DFT results

1T-titanium(IV) selenide, 2D slab, 3 layers | LDA | work function 5.5 eV
trigonal Cs₂LiGaF₆ [P3̄m1], point defect Liᵢ⁰, 30-atom cell | PBEsol+D3(BJ) | theoretical widest gap near the Fermi level 5.994 eV | theoretical gap between filled and empty levels 0.000 eV
monoclinic ThFe₄Al₈ [C2/m], point defect Fe_Al⁰ (14-fold site), 26-atom cell, from the pure elements | PBEsol (remark: doubtful: it relaxed to a cell whose proportions differ from the given one's by over 8%) | defect formation energy 0.9 eV
trigonal Ga₂AlP₂As [P3m1], (112̄0) facet, 3.9 Å film | RPBE (remark: doubtful: it includes the strain energy of another functional's geometry) | surface energy 0.5 J/m²
orthorhombic LaNiSi₂ [Cmcm], (001) facet, 4.1 Å film | PBEsol | density of states within about 0.2 eV of the Fermi level 0.827 states/eV per atom
AlBN2 [R3m], neutral N vacancy (site 1 of 4), 32-atom cell | PBE | net spin moment of the cell 0.906 μB | largest spin moment on one atom 0.038 μB
rock-salt caesium chloride [Fm3̄m], (110) facet, 7.3 Å film | LDA | ionization potential 5.6 eV [experiment: CsCl (Pm-3m): ionisation energy 7.71 eV (photoelectric threshold)]
orthorhombic Na₂Au₃ [Immm] | PBE+D3(BJ) (remark: doubtful: it includes the strain energy of another functional's geometry) | energy of formation -0.2 eV per atom
Hf3AlC [Cmcm] | PBEsol | energy of formation -0.6 eV per atom
Ca2SnO4 [Pbam] | PBEsol | energy of formation -2.6 eV per atom
monoclinic SiGe [Cm], point defect B_Si (site 3 of 5), 1 in 15 | PBE (remark: doubtful: the k-points may have missed a band edge, or a crossing of bands) | theoretical widest gap near the Fermi level 0.507 eV | theoretical gap between filled and empty levels 0.000 eV [experiment: Si0.5Ge0.5 (alloy, amorphous): optical gap 1.45 eV (film, hydrogenated a-Si,Ge:H, about 50 at.% Ge, glow discharge, Tauc plot)]
tetragonal Cs₂AgF₄ [I4/mmm], (001) facet, 22.2 Å film | r2SCAN | density of states within about 0.2 eV of the Fermi level 0.459 states/eV per atom
6H-zinc monosulfide [P6₃mc], (101̄0) facet, 7.8 Å film | PBE | ionization potential 5.1 eV [experiment: ZnS (phase not stated): ionisation energy 7.5 eV]
CdSnSi2O7 [C2] | PBE+D3 | mean electron mass 0.37 electron masses
trigonal PbSiC₂ [P3m1], (112̄0) facet, 5.1 Å film | HSE06 | theoretical smallest direct gap 0.943 eV
TaAlB4 [Pmmm], Ga substituting for Al, 1 in 4 | PBE | substitution energy 1.8 eV
Hf3ZrN4 [Pm-3m] | LDA | density of states within about 0.4 eV of the Fermi level 0.307 states/eV per atom
orthorhombic Au₃In [Pmmn], point defect Sn_In, 12.5% Sn | r2SCAN | density of states within about 0.4 eV of the Fermi level 0.278 states/eV per atom
hexagonal MoWS₄ [P6̄m2], under -1% of biaxial strain in the (0001) plane | rev-vdW-DF2 | theoretical widest gap near the Fermi level 0.944 eV | theoretical gap between filled and empty levels 0.944 eV [experiment: unstrained MoWS4 (alloy, P63/mmc): band gap 1.4 eV (photoluminescence at ambient conditions)]
CdIn2Se4 [P-42m], Ag substituting for Cd, 1 in 4 | rSCAN | theoretical widest gap near the Fermi level 1.137 eV | theoretical gap between filled and empty levels 0.000 eV [experiment: undoped CdIn2Se4 (α, P-42m): band gap 1.51 eV (indirect, absorption edge)]
tetragonal ScAlN₂ [P4/mmm] | HSE06 | theoretical smallest direct gap 1.825 eV
trigonal CdZnO₂ [P3m1], (112̄0) facet, 6.9 Å film | HSE03 | theoretical band gap 2.0 eV
orthorhombic carborundum [Pmma], (100) facet, 9.0 Å film | MACE-MPA-0 (machine-learned potential) | surface energy 1.5 J/m² [experiment: SiC (hexagonal, P63mc): mean surface energy 3 J/m²]
ScInAlGaO6 [R3] | HSEsol (remark: doubtful: it includes the strain energy of another functional's geometry) | energy of mixing from ScInAl2O6 and ScInGa2O6 in the R3 structure 1.201 meV/atom
orthorhombic BaSrCuO₃ [Imm2], (010) facet, 4.0 Å film | PBE (remark: doubtful: it includes the strain energy of another functional's geometry) | surface energy 0.8 J/m²
tetragonal silver indium disulfide, (110) facet, 8.4 Å film | revPBE (remark: doubtful: it includes the strain energy of another functional's geometry) | surface energy 0.3 J/m²
Hf3Nb2C5 [C2/m], S substituting for C (site 3 of 3), 1 in 15 | rev-vdW-DF2 (remark: doubtful: it includes the strain energy of another functional's geometry) | substitution energy -0.3 eV
Zn4TeSeS2 [P-42m] | PBEsol | theoretical band gap 1.1 eV
orthorhombic Sr₃Fe₂O₅ [Immm] | PBEsol | energy of formation -2.2 eV per atom
Na3Pb2 [C2/m] | PET-OMat-S (machine-learned potential) | shear modulus (Hill average) 7.74 GPa | Young's modulus (Hill average) 20.08 GPa | Poisson's ratio (Hill average) 0.298 | longitudinal speed of sound in a polycrystal 2.300 km/s | transverse speed of sound in a polycrystal 1.234 km/s | elastic Debye temperature 129.8 K
rock-salt ytterbium(II) sulfide [Fm3̄m], (001) facet, 14.1 Å film | PBE | surface energy 0.5 J/m²
tetragonal SrCaScVO₆ [I4̄] | PBE | density 4.397 g/cm³ | mean distance to the nearest neighbour 2.037 Å | lattice constant a 5.505 Å | lattice constant c 7.965 Å | mean distance from Sr to its 12 nearest neighbours 2.790 Å | mean distance from Ca to its 12 nearest neighbours 2.782 Å